Computed values

trigonal La-Mg-Ag-In compound LaMgAg2In2 (#164) by WC => theoretical VBM–CBM gap 0.0 eV
tetragonal Sc-Zr-Zn-Hg compound Sc8Zr2ZnHg (#139), under uniaxial strain of +2% in the [110] direction by r2SCAN => mean atomic volume 23 Å³ per atom
rhombohedral Ga5InBSb7 (#160) by PBEsol => Voigt–Reuss–Hill shear modulus 29.23 GPa, polycrystalline Young's modulus (Hill) 74.06 GPa, elastic stiffness constant C11 91.99 GPa, elastic stiffness constant C12 34.66 GPa, elastic stiffness constant C13 28.25 GPa, elastic stiffness constant C33 111.4 GPa
trigonal vanadium tantalum niobium carbide (VTa3Nb2C6) (#156) by MACE-MPA-0 (machine-learned potential) => lowest q = 0 optical phonon frequency ν_opt (minus sign if imaginary) 78.98 cm^-1
PtSeS (P3m1) by rVV10 => theoretical VBM–CBM gap 0.0 eV
Zr3Ti3Ge2Sb (P-62m) by MACE-MPA-0 (machine-learned potential) => formation energy from the elements -0.7 eV per atom
cubic ZnTiF6 (zinc hexafluorotitanate) (#225), +3% (001) biaxial strain, out-of-plane dimension fixed by MS-PBEl => strain energy 13.80 meV atom⁻¹, mean in-plane normal stress in the tension-positive convention 4.797 GPa
tetragonal sodium cadmium lead oxide (Na2CdPbO4) (#121) by PBEsol (remark: without LO-TO splitting) => ω_max(Γ) 548 cm^-1
tetragonal rubidium cesium zinc oxide (RbCsZnO2) (#107) by HSE06 => CBM effective mass 0.51 mₑ
LuSc3N4 (P-43m) by PBEsol => compression modulus 144 GPa
orthorhombic Ag2ZnMgCs2Se4 (#21) by N12 => formation energy from the elements -0.7 eV per atom
orthorhombic SnGe4C (#44), at 3 GPa by SevenNet-l3i5 (machine-learned potential) => lowest q = 0 optical phonon frequency ν_opt (minus sign if imaginary) 48.28 cm^-1
Au2SiSb (R3m) by WC => D(E) averaged from about 0.2 eV below to about 0.2 eV above EF 0.451 states/eV per atom, average electron speed at the Fermi level 8.561 10⁵ m/s
orthorhombic Sc-Ru-Al compound Sc2Ru2Al (#71) by HSE06 => theoretical VBM–CBM gap 0.0 eV
trigonal Al2NP (#156) by r2SCAN => lowest q = 0 optical phonon frequency ν_opt (minus sign if imaginary) 160.5 cm^-1
hexagonal Cu-Sn compound Cu3Sn (#194), +3% (11-20) biaxial strain, out-of-plane dimension fixed by HSE06 => theoretical VBM–CBM gap 0.0 eV; vs lab value: unstrained Cu3Sn (phase not stated): band gap 0 eV (a metal, no gap)
trigonal PdCsO6I (#149) by LDA => CBM effective mass 1.62 mₑ
cubic Hf-V compound HfV3 (#225) by PET-MAD-S 1.6 (machine-learned potential) => mean atomic volume 15 Å³ per atom
rhombohedral B7P2Bi3Sb2 (#160) by PET-MAD-S 1.6 (machine-learned potential) (remark: without LO-TO splitting) => ω_max(Γ) 746 cm^-1
monoclinic ZnLaCaSbO6 (#8) by SevenNet-0+D3(BJ) (machine-learned potential) => formation energy from the elements -2.4 eV per atom
LiAg2Al3O6 (C2/m), on the lattice of LiAg2Ga3O6 by r2SCAN => theoretical min. direct gap 2.234 eV
monoclinic Os2Ca2Ge2C (#12) by vdW-DF3-opt2 => mean atomic volume 18 Å³ per atom
hexagonal MoN (molybdenum mononitride) (#194), under biaxial strain of +2.4% in the (10-10) plane by HSE06 => mean atomic volume 10 Å³ per atom; vs lab value: unstrained MoN (P63mc): volume 10.01 Å³/atom (diffraction)
trigonal indium aluminum nitride (In2AlN3) (#164), under biaxial strain of +1.6% in the (0001) plane by r2SCAN => out-of-plane strain normal to (0001) -0.676 %